DFT results

## sillimanite (Al2SiO5) in Pnma
LDA results
remark: doubtful: it includes the strain energy of another functional's geometry
formation energy: -3.3 eV/atom
experiment: formation enthalpy = -2587.8 kJ/mol (sillimanite, 298 K)

## GaInAl2N4 in P4/mmm, at 8 GPa
revPBE results
remark: doubtful
hole mass (harmonic mean over directions): 0.457 m_e

## Al3CoIrPt in P4mm, uniaxially strained by +1.6% along [100]
LDA results
density of states within about 0.2 eV of the Fermi level: 0.427 states/eV per atom

## Ga2Al2AsP3 in Fmm2, +1% uniaxial strain along [010]
rSCAN results
remark: doubtful
electron effective mass: 0.19 m_e

## Pd3Cd3Sb2 in Pm, +3% biaxial strain in the (010) plane, other dimensions held
PET-OMat-S (machine-learned potential) results
energy relative to the unstrained cell: 16.62 meV/atom
mean in-plane stress, positive in tension: 3.939 GPa

## MnPtTe2 in Imm2, (001)-plane biaxial strain: +3.6%, cell clamped out of plane
GGA-PBE results
magnetic moment: 1.0 μB/atom

## ordered Mg0.5Hg0.5S in R3m, uniaxially strained by -0.8% along [11-20]
PET-MAD-S 1.6 (machine-learned potential) results
energy relative to the unstrained cell: 0.236 meV/atom
uniaxial stress, positive in tension: -0.370 GPa

## GaN, biaxial ε_∥ = +0.75%, (0001) plane
PET-OMat-S+D3(BJ) (machine-learned potential) results
volume: 12 Å³/atom
experiment: unstrained GaN (P63mc): volume = 11.52 Å³/atom (diffraction)

## AlNi6Ru in P4/mmm, uniaxially strained by +1.6% along [110]
GGA-PBE results
magnetic moment: 0.5 μB/atom

## CN2NbW2 in C2
GGA-PBEsol results
lattice constant a: 6.354 Å
lattice constant b: 5.019 Å
lattice constant c: 4.063 Å
density: 13.43 g/cm³
mean distance to the nearest neighbour: 2.183 Å
β of the conventional cell: 107.3 °

## F3NiO3V2 in Pc
PBE+U results
magnetic moment: 0.6 μB/atom

## Ni3Pd4 in R-3m
GGA-PBE results
magnetic moment: 0.5 μB/atom

## PtCo2Ni in P3m1, -0.8% uniaxial strain along [1-100]
GGA-PBE results
density of states within about 0.2 eV of the Fermi level: 0.853 states/eV per atom
mean Fermi velocity: 3.638 10⁵ m/s
spin polarisation near the Fermi level: -59.76 %
largest spin moment on one atom: 1.814 μB

## As2Nb3P2Ta in Pmm2, biaxial ε_∥ = -2.4%, (001) plane
GGA-PBEsol results
energy relative to the unstrained cell: 22.38 meV/atom
mean in-plane stress, positive in tension: -9.031 GPa

## ordered Ga0.5Al0.5P in Pmn2_1
GGA-PBE results
transverse speed of sound in a polycrystal: 3.940 km/s
elastic Debye temperature: 472.6 K

## Ni3Y in Pm-3m
r²SCAN results
bulk modulus: 130 GPa

## AuCl3In2 in P-3m1
GGA-PBE results
hole mass (harmonic mean over directions): 0.577 m_e

## GaInSSe, two-dimensional crystal
PBE+D4 results
mean in-plane Young's modulus of the sheet: 61.38 N/m

## W3VS4Se4 in P-6m2
PBE+D3(BJ) results
formation energy: -0.8 eV/atom

## SeZn in I-4m2, in the MnSe lattice
GGA-PBE results
theoretical band gap: 1.0 eV
experiment: unstrained SeZn (phase not stated): band gap = 2.82 eV (direct (Γ), extrapolated to 0 K)

## CsI3Tl in Pm-3m
SevenNet-0 (machine-learned potential) results
volume: 49 Å³/atom

## CdMgO4Zn2 in Pm
GGA-PBE results
theoretical band gap: 0.8 eV

## ordered In0.5Al0.5N in P3m1, pressure: 15 GPa
GGA-PBEsol results
lattice constant a: 3.213 Å
lattice constant c: 5.336 Å
density: 5.913 g/cm³
mean distance to the nearest neighbour: 1.905 Å
shortest distance from In to its first shell of neighbours: 2.050 Å
longest distance from In to its first shell of neighbours: 2.116 Å

## BiNaS2 in R-3m, biaxial ε_∥ = +0.8%, (0001) plane
GGA-PBE results
energy relative to the unstrained cell: 0.783 meV/atom
mean in-plane stress, positive in tension: 0.724 GPa

## NaLaZr2O6 in Cm
GGA-PBE results
remark: doubtful: it includes the strain energy of another functional's geometry
energy relative to the Amm2 structure: 0.20 meV/atom

## GeRb2Se3 in C2/m
LDA results
electron effective mass: 0.86 m_e

## Cu2O in Pn-3m
LDA results
remark: without LO-TO splitting
highest zone-center phonon: 689 cm-1
experiment: highest zone-centre phonon = 79 meV (Γ4- (Γ15-) mode)

## HfZr2MoN4 in Pmm2
LDA results
volume: 11 Å³/atom

## CoNi3Si8 in C2/m, +1% uniaxial strain along [010]
LDA results
volume: 13 Å³/atom

## rutile O2Ti, (001)-plane biaxial strain: +3%, cell clamped out of plane
GFN1-xTB (tight binding) results
theoretical smallest direct gap: 1.536 eV
experiment: unstrained O2Ti (rutile, P42/mnm): smallest direct gap = 3.2 eV

## KLaNb2O6 in P4/mmm
GGA-PBEsol results
volume: 13 Å³/atom

## CrMnTa2W2 in C2/m
GGA-PBEsol results
formation energy: 0.0 eV/atom